DFT results

[DFT-PBEsol] Hf2SnSiO8 (I-4m2, #119), (110) plane strained biaxially by -3%: hole effective mass mh* harmonically averaged over directions = 3.362 m_0, strain energy Es = 21.08 meV atom⁻¹, mean biaxial stress (tension positive) = -9.591 GPa
[DFT-PBE] InAlPSb (Pmm2, #25), biaxially strained by +2% in the (001) plane, cell otherwise fixed: lowest Γ-point phonon frequency excluding acoustic modes (imaginary reported as negative) = 67.89 cm-1
[DFT-PBEsol] MgCd2S2Se (P3m1): bulk modulus K = 57 GPa
[DFT-PBEsol] GaAl3O6 (R3, #146), uniaxially strained by +1.5% along [0001]: volume = 8.9 Å^3/atom
[PBE+D3(BJ)] MoVS3Se (P3m1, #156), (0001) plane strained biaxially by -2.4%: net magnetization = 0.11 Bohr magnetons per atom
[DFT-PBE] Mo10Ge3Si3 (Fmm2, #42), uniaxially strained by -1.6% along [100]: calculated E_gap = 0.00 eV
[DFT-PBE] NiAl (R-3m): volume = 12.6 Å^3/atom [experiment: NiAl (Pm-3m): volume = 11.96 Å³/atom (diffraction)]
[DFT-PBEsol] Nd2V2O7 (Fd-3m, #227), (001) plane strained biaxially by +1.5%: volume = 11.9 Å^3/atom
[DFT-PBE] Tl4HfSnF12 (P-3m1, #164): calculated minimum vertical band gap = 4.215 eV
[DFT (r2SCAN)] brownmillerite Ca2CoAlO5: calculated E_CBM − E_VBM over the mesh k-points only (may exceed the true Eg, taken as 0 if below 0.1 eV) = 0.55 eV
[WC] PbZrO3 (P4mm) (remark: without LO-TO splitting): ω_max(Γ) = 567 cm-1
[HSE06@PBE] Ga2PAs (Pm), Pm order with 56% unlike pairs: calculated E_gap = 1.95 eV [experiment: GaP0.5As0.5 (alloy, F-43m): band gap = 2.05 eV]
[DFT (LDA)] Li6In5Al (P3m1, #156), at 10 GPa: near-Fermi-level density of states (DOS, window half-width ≈ 0.4 eV) = 0.131 states/eV per atom
[DFT-PBEsol] EuTe (Fm-3m), -1% uniaxial strain along [111]: mean carrier speed at the Fermi energy = 1.570 10⁵ m/s, maximum site-projected spin moment = 6.597 Bohr magnetons, strain energy Es = 0.513 meV atom⁻¹, uniaxial stress (+ tensile, − compressive) = -0.416 GPa [experiment: unstrained EuTe (NaCl type, Fm-3m): ordered moment = 6.94 μB (for Eu, extrapolated to 0 K)]
[vdW-DF2] ScPb2PS6 (Fm-3m, #225): volume = 24.3 Å^3/atom
[DFT-PBEsol] V2CN (P-3m1), -1% uniaxial strain along [0001]: lattice parameter a = 2.783 Å, lattice parameter c = 10.38 Å, theoretical density = 6.099 g/cm^3, nearest-neighbor distance averaged over all atoms = 2.062 Å, shortest V–neighbor distance in the first coordination shell = 2.054 Å, longest center-to-vertex distance in the V coordination polyhedron = 2.072 Å
[HSE06@PBE] InGaAl2Sb4 (Cm, #8): calculated E_gap = 1.10 eV
[DFT-PBEsol] La3RuAl2O9 (P4/mmm, #123): volume = 11.2 Å^3/atom
[DFT-PBE] Mg2TiSiO6 (R3), +2% uniaxial strain along [0001]: lowest Γ-point phonon frequency excluding acoustic modes (imaginary reported as negative) = 216.6 cm-1
[DFT-PBEsol] PbO, sheet, +2% uniaxial strain along a shortest lattice vector, other dimensions held: calculated minimum vertical band gap = 2.893 eV
[HSE06@PBE] CdTe: calculated minimum vertical band gap = 1.418 eV [experiment: band gap = 1.5 eV (zinc blende)]
[DFT (LDA)] AuInCr4S8 (F-43m, #216), alternating spin-up and spin-down (001) planes: maximum site-projected spin moment = 2.595 Bohr magnetons
[DFT (LDA)] wurtzite AlN (P63mc): ε∞ (isotropic average) = 4.530 [experiment: electronic permittivity = 4.6]
[GFN1-xTB (tight binding)] Ge5Si3 (P3m1, #156), (0001) plane strained biaxially by -1.2%: strain energy Es = 3.493 meV atom⁻¹, mean biaxial stress (tension positive) = -2.029 GPa
[hybrid DFT (HSE06)] Pb2GaSbO6 (P4/mmm, #123): calculated E_gap = 1.74 eV
[DFT-PBE] ZnCNi3 (Pm-3m): lattice parameter a = 3.769 Å, theoretical density = 7.862 g/cm^3, nearest-neighbor distance averaged over all atoms = 2.041 Å, shortest Zn–neighbor distance in the first coordination shell = 2.665 Å, longest center-to-vertex distance in the Zn coordination polyhedron = 2.665 Å
[revPBE] TaNbW2 (C2/m, #12), C2/m ordering, 67% unlike pairs (remark: doubtful: it includes the strain energy of another functional's geometry): ΔE vs. P2/m order = -6.794 meV atom⁻¹
[DFT-PBEsol] Pb2HfTiO6 (P4mm, #99): calculated E_gap = 1.70 eV
[DFT-PBE] Mn (Im-3m, #229) (remark: not the ground state): net magnetization = 0.87 Bohr magnetons per atom
[DFT-PBEsol] Ge2SeTe (R-3m, #166) (remark: doubtful: the gap is so narrow that the bands may be crossed or inverted): calculated E_gap = 0.11 eV
[DFT-PBE] ScBN2 (Pmmn, #59): theoretical density = 3.554 g/cm^3, nearest-neighbor distance averaged over all atoms = 1.660 Å, lattice parameter a = 2.844 Å, b = 4.795 Å, lattice parameter c = 5.741 Å, avg. NN distance at the Sc site (3 neighbors) = 2.062 Å
[PET-MAD-S 1.6 (machine-learned potential)] AlCu (Pmmn, #59), (010) plane strained biaxially by +2.4%: lowest Γ-point phonon frequency excluding acoustic modes (imaginary reported as negative) = 129.8 cm-1